Computed values

HfZr3Cr2N6 in P-3m1
functional: MACE-MPA-0 (machine-learned potential)
C44: 78.11 GPa
ν_VRH: 0.273
isotropic aggregate VP: 6.667 km s⁻¹
polycrystalline transverse sound velocity: 3.723 km s⁻¹
elastic Debye temperature θD: 548.9 K

tin germanide (SnGe3) in R3m, biaxially strained by -0.5% in the (0001) plane
functional: LAK
remark: doubtful: the k-mesh, or the interpolation on it, may be too coarse
N(E) within ~0.2 eV of EF: 0.017 states/eV per atom

W-Mo compound W7Mo in C2/m, biaxially strained by -2.4% in the (001) plane
functional: SCAN
N(E) within ~0.2 eV of EF: 0.435 states/eV per atom

hafnium dioxide (HfO2) in P4_2/nmc
functional: PBE
average volume per atom: 11.2 Å^3/atom
experiment: HfO2 (P21/c): volume = 11.53 Å³/atom (diffraction)

Ag9CuIn2Sn4 in Cm, +1% uniaxial strain along [100]
functional: MACE-MPA-0 (machine-learned potential)
average volume per atom: 20.2 Å^3/atom

CdHgBe3Se5 in Imm2, +1.2% uniaxial strain along [100]
functional: vdW-DF2
effective mass of electrons: 0.15 m_e

strontium titanium tin oxide (Sr3Ti2SnO9) in P4/mmm, under biaxial strain of +4.5% in the (001) plane, other dimensions fixed
functional: SevenNet-l3i5 (machine-learned potential)
strain-induced change in total energy: 54.68 meV/atom
mean in-plane stress (negative in compression): 13.72 GPa

Sr2PtO2S2 in Imm2
functional: r²SCAN
calculated band gap: 0.00 eV

Ni4GeSi3 in Pm
functional: r2SCAN+rVV10
remark: doubtful: it includes the strain energy of another functional's geometry
E_form: -0.43 eV per atom

Li4GeCO6 in C2, P = 12 GPa
functional: HSE06@PBE
calculated min. direct gap: 6.828 eV

Cu-Co compound CuCo7 in P4/mmm
functional: LDA
N(E) within ~0.2 eV of EF: 1.199 states/eV per atom
spin polarisation near the Fermi level: -70.53 %
largest local magnetic moment (spin contribution): 1.646 Bohr magnetons

NbTiV2O8 in Pm
functional: RPBE
remark: doubtful: it includes the strain energy of another functional's geometry
E_form: -2.40 eV per atom

RuRhAl2 in P4/mmm
functional: PBEsol
E_form: -0.90 eV per atom

lutetium tantalum oxide (Lu3TaO7) in C222_1
functional: PBEsol
calculated min. direct gap: 3.368 eV

Pr3CdC in Pm-3m
functional: SevenNet-l3i5 (machine-learned potential)
remark: without LO-TO splitting
ω_max(Γ): 182 cm-1

magnesium zinc chloride (Mg2ZnCl6) in C2/m
functional: PBE0@PBE
calculated band gap: 6.91 eV

SnZnO2 in P4mm
functional: LDA
effective mass of electrons: 0.46 m_e

titanium niobium nitride (TiNbN2) in P-6m2
functional: PET-OMAD-S (machine-learned potential)
compression modulus: 275 GPa

indium gallium phosphide (InGa2P3) in P3m1
functional: PBE
average volume per atom: 22.7 Å^3/atom

monoclinic caustic soda, biaxially strained by +1% in the (001) plane
functional: r²SCAN
calculated min. direct gap: 3.672 eV

KAlSTe in Pmm2, P = 4.5 GPa
functional: r²SCAN
average volume per atom: 28.8 Å^3/atom

Fe-Co-Ni compound Fe3Co2Ni7 in Pmmm
functional: PBE
N(E) within ~0.4 eV of EF: 0.815 states/eV per atom
spin polarisation near the Fermi level: -55.41 %
largest local magnetic moment (spin contribution): 2.799 Bohr magnetons

AgP2BiS6, sheet, on the lattice of AgP2BiSe6
functional: PW91
remark: doubtful: a control may not isolate what it is meant to, or may not be quite as described
valence band maximum below the vacuum level: 6.62 eV

GaAlAsSb in R3m, +6.75% shear deformation between [0001] and [1-100]
functional: PBEsol
avg. NN distance rNN: 2.511 Å
shortest Sb–neighbor distance in the first coordination shell: 2.601 Å
first-shell Sb bond distance (max.): 2.647 Å

Ga5As4Sb in Imm2
functional: PBEsol
unit-cell parameter a: 4.073 Å
unit-cell edge length b: 20.34 Å
cell parameter along the c axis: 5.739 Å
density ρ: 5.378 g/cm3
avg. NN distance rNN: 2.467 Å
shortest As–neighbor distance in the first coordination shell: 2.449 Å

Mg2TiGeO6 in R3
functional: r²SCAN
hole effective mass (harmonic mean over directions): 1.578 m_e

tantalum niobium nitride (Ta2NbN3) in Cm
functional: PBE
average volume per atom: 10.9 Å^3/atom

tantalum tungsten chromium nitride (TaWCrN3) in P3m1
functional: LDA (VWN)
remark: doubtful: the result may owe much to the strain of another method's geometry
spin polarisation near the Fermi level: 67.39 %
largest local magnetic moment (spin contribution): 1.334 Bohr magnetons

elemental iron (Fe) in I4/mmm
functional: PW91
N(E) within ~0.4 eV of EF: 1.390 states/eV per atom
largest local magnetic moment (spin contribution): 1.361 Bohr magnetons
experiment: Fe (fcc, Fm-3m): ordered moment = 0.7 μB (for Fe, metastable fcc phase)

WReS4 in Pm
functional: PBE+D3(BJ)
unit-cell parameter a: 5.644 Å
unit-cell edge length b: 3.173 Å
cell parameter along the c axis: 12.00 Å
density ρ: 7.751 g/cm3
avg. NN distance rNN: 2.400 Å
interaxial angle β in the conventional cell: 96.50 degrees

niobium selenide (Nb2Se3) in P2_1/m, biaxially strained by -1.5% in the (001) plane
functional: PBE
N(E) within ~0.2 eV of EF: 0.473 states/eV per atom
strain-induced change in total energy: 3.992 meV/atom
mean in-plane stress (negative in compression): -1.964 GPa

Ge3Si3N8 in P-6, -2.25% biaxial strain in the (0001) plane
functional: HSE06@PBE
calculated min. direct gap: 4.892 eV